Compound  Symmetry  Case  Functional  Remark  Result  measured
TcCs2Br6  -  thin film exposing the (110) face, about 11 Å thick (on the ordered crystal's own axes)  HSE03  doubtful: the run may have ended in a false, metastable or unconverged electronic or spin state  density of states within about 0.2 eV of the Fermi energy 0.647 states/eV per atom  -
Ga4BAs3Sb2  Cm  neutral Ga vacancy defect (site 2 of 4), 30-atom cell  r2SCAN  -  mean radial displacement of the defect's first coordination shell (positive outward) -0.208 Å; largest host-atom relaxation distance 0.237 Å  -
Au2KCs3P2  Pm  -  HSE06  doubtful  average electron effective mass 0.39 m_0  -
CuAuTiHf  P4mm  -  r2SCAN  -  density of states within about 0.2 eV of the Fermi energy 0.521 states/eV per atom; average Fermi velocity 4.180 10⁵ m/s  -
InSb3S2Te4  P1  ultrathin sheet, 2 layers  HISS  -  computed direct gap Eg,dir 1.166 eV; direction-averaged hole mass mh (harmonic mean) 0.254 m_0  -
Sc4SiSe3  I4/mmm  -  PBEsol  -  bulk elastic modulus 88 GPa  -
Tl2TiO3  Pnma  -  N12-SX  doubtful: the cells may differ in a second way, such as a distortion that only some of them made, so their differences needn't come from the stated change  computed direct gap Eg,dir 2.375 eV  -
Zn6CaSr5  C2/m  Hf on the Sr site (site 3 of 3), 1 in 15  SevenNet-0 (machine-learned potential)  -  substitution energy E_sub 0.48 eV  -
In2Sc2K3CsO8  C2/m  -  HSE06  -  formation energy referenced to the P2/m phases of K2ScInO4 and Cs2ScInO4 20.00 meV/atom  -
MoTi8Si3C3  Cm  middle pair  PET-OMAD-S (machine-learned potential)  -  pairwise interaction energy ΔE_int (positive = repulsive) -0.008 eV  -
Ni2AuSn2  P3m1  neutral Ni-on-Au antisite, 30-atom cell, from the pure elements  r2SCAN  -  formation energy E_f 0.12 eV  -
RhCo5Ni4  P1  Pd substituting for Ni (site 2 of 4), 1 in 12  LDA  doubtful: it includes the strain energy of another functional's geometry  substitution energy E_sub 0.39 eV  -
Ir3HfSc2  P4/mmm  -  HSE06  -  computed bandgap 0.00 eV  -
CoMgGe  P4/nmm  -  r2SCAN  -  lattice constant a 3.855 Å; c-axis length 6.121 Å; D_calc 5.692 g/cm³; mean nearest-neighbour distance 2.492 Å; shortest interatomic contact 2.366 Å  a = 3.896, c = 6.193 Å (X-ray diffraction)
PtSnTaS6  Cm  ultrathin sheet, 1 layer  SOGGA  doubtful: it includes the strain energy of another functional's geometry  enthalpy of formation -0.56 eV/atom  -
Au3BaGe  I4mm  -  AM05  doubtful: it includes the strain energy of another functional's geometry  enthalpy of formation -0.47 eV/atom  -